DFT-PBEsol run on FeMnBi2O6 [R3] finished: enthalpy of formation = -1.40 eV per atom
DFT (r2SCAN) run on CoB (cobalt monoboride) [Pnma], under an applied pressure of 5 GPa finished: cell volume per atom = 7.5 Å³/atom; vs experiment: CoB (Pnma) at ambient pressure: volume = 7.86 Å³/atom (diffraction)
PET-OMAD-S (machine-learned potential) run on PbSnS4 [I-4] finished: cell volume per atom = 27.5 Å³/atom
GW (G0W0@PBEsol) run on Au3CsO2 [P-3m1] finished: theoretical VBM–CBM gap = 3.31 eV
revPBE run on ScInAl4N6 [Cm], +1.5% biaxial strain in the (010) plane finished: theoretical VBM–CBM gap = 3.02 eV
MACE-MPA-0 (machine-learned potential) run on SnCuAg2 [Pm] finished: enthalpy of formation = 0.04 eV per atom
optB86b-vdW run on Ba2CsPI2 [P-6m2], applied [0001]–[11-20] shear of +3.38% finished: harmonic average of the effective mass of holes over crystal directions = 2.205 m0
RPBE run on Cu2SrO3 [Cmmm], -1% (001) biaxial strain finished: theoretical VBM–CBM gap = 0.00 eV
DFT-PBE run on Hf2ZrV [Imm2], +1% biaxial strain in the (001) plane finished: maximum distance from Hf to its first-shell neighbors = 3.667 angstrom, strain perpendicular to the (001) plane = -1.370 %
MACE-MPA-0 (machine-learned potential) run on PdPtSi2 [Pmn21], uniaxially strained by -0.5% along [100] finished: ΔE vs. the undeformed cell = 0.113 meV/atom, uniaxial stress (tension positive) = -0.487 GPa
DFT (r2SCAN) run on Al6Co2RhRu3 [Cmmm] finished: maximum distance from Co to its first-shell neighbors = 2.530 angstrom
DFT-PBEsol run on TiZr2HfO8 [Pm], uniaxially strained by -0.5% along [001] finished: maximum distance from O to its first-shell neighbors = 2.161 angstrom, mean strain normal to the load axis = 0.213 %
DFT (LDA) run on gamma-germanium telluride [Pnma] (remark: doubtful: it includes the strain energy of another functional's geometry) finished: energy difference ΔE vs. the rock salt (B1) structure = 7.42 meV/atom
DFT-PBEsol run on PdCo3 [Imm2], (010)-plane biaxial strain: -3.6%, cell clamped out of plane finished: net magnetization = 1.33 Bohr magnetons per atom
hybrid DFT (HSE06) run on PbCa2Cl6 [P-3m1] finished: theoretical minimum vertical band gap = 5.259 eV
PBE+D3(BJ) run on Bi2Te2S [R-3m], +3.6% (0001) biaxial strain finished: strain perpendicular to the (0001) plane = -4.240 %
DFT-PBE run on TaYBr2Cl6 [P1], uniaxially strained by -0.5% along [001] finished: me* = 2.15 m0
DFT (r2SCAN) run on FeNaBr4 [P4/mmm] finished: net magnetization = 0.00 Bohr magnetons per atom
GLLB-SC run on CdSrF4 [P4/nmm] finished: me* = 0.75 m0
DFT-PBEsol run on Hg2TeS [Cm] finished: enthalpy of formation = -0.14 eV per atom
PET-MAD-S 1.6 (machine-learned potential) run on ordered PbSe0.6Te0.4 [C2/m], (001)-plane biaxial strain: +1%, cell clamped out of plane finished: ΔE vs. the undeformed cell = 2.089 meV/atom, average in-plane stress (σxx + σyy)/2 (tensile > 0) = 1.017 GPa
GFN1-xTB (tight binding) run on alpha-gallium oxide finished: cell volume per atom = 10.4 Å³/atom; vs experiment: Ga2O3 (C2/m): volume = 10.44 Å³/atom (273 K, diffraction)
MACE-MPA-0 (machine-learned potential) run on GeHfO4 [P-421m] (remark: without LO-TO splitting) finished: highest optical phonon frequency at Γ = 780 1/cm
DFT (LDA) run on In4AlN5 [I4/mmm] finished: harmonic average of the effective mass of holes over crystal directions = 0.597 m0
PET-OMAD-S (machine-learned potential) run on BiNa3Se3 [P213] (remark: without LO-TO splitting) finished: highest optical phonon frequency at Γ = 186 1/cm
DFT-PBEsol run on HfZrPb2O6 [P4/mmm] finished: cell volume per atom = 14.1 Å³/atom
PBE0@PBE run on ZrS2 (zirconium disulfide), 2D form, biaxial strain ε∥ = -1% finished: theoretical minimum vertical band gap = 3.496 eV
DFT-PBE run on MgCu2O3 [Cmc21] finished: density of electronic states g(E) within roughly 0.4 eV on either side of the Fermi level = 0.842 states/eV per atom
DFT-PBEsol run on VNbTi2N4 [C2/m], (001)-plane biaxial strain: +3.6%, cell clamped out of plane finished: density of electronic states g(E) within roughly 0.2 eV on either side of the Fermi level = 0.491 states/eV per atom, ΔE vs. the undeformed cell = 51.06 meV/atom, average in-plane stress (σxx + σyy)/2 (tensile > 0) = 22.26 GPa
DFT-PBE run on ordered Ge0.25Si0.75 [Fmm2], +1% (100) biaxial strain (remark: doubtful: the gap is so narrow that the bands may be crossed or inverted) finished: theoretical minimum vertical band gap = 0.605 eV
DFT-PBEsol run on B6O [R-3m], -1.6% uniaxial strain along [1-100] finished: ΔE vs. the undeformed cell = 3.364 meV/atom, uniaxial stress (tension positive) = -9.006 GPa
PBE+D3(BJ) run on ReWS4 [P-6m2] finished: cell volume per atom = 17.2 Å³/atom